Computed values

Stillinger-Weber (force field) gives Cd3HgS2Se2 (P3m1) (+1% (0001) biaxial strain) a volume of 26.6 Å³/atom.

WC gives SiGe3 (P-4m2) a volume of 22.2 Å³/atom.

PBE+U predicts that VLaCaO4 (Aem2) has a volume of 13.5 Å³/atom.

optB86b-vdW predicts that Al4Ba (I4/mmm) (at a pressure of 2 GPa) has a volume of 22.7 Å³/atom.

GGA-PBE gives L12 PtFe3 (Pm-3m) a volume of 13.1 Å³/atom. In the lab, it shows a volume of 12.97 Å³/atom (diffraction).

PET-OMat-S+D3(BJ) (machine-learned potential) predicts that VTaO5 (I4mm) has a volume of 17.4 Å³/atom. When VTaO5 (Pnma) is measured, the volume is 16.19 Å³/atom (diffraction).

GGA-PBEsol predicts that CoFe7 (Immm) (+1% (001) biaxial strain) has a volume of 11.1 Å³/atom.

PET-OMat-S (machine-learned potential) predicts that NiFeMn6 (Pm-3) has a volume of 10.8 Å³/atom.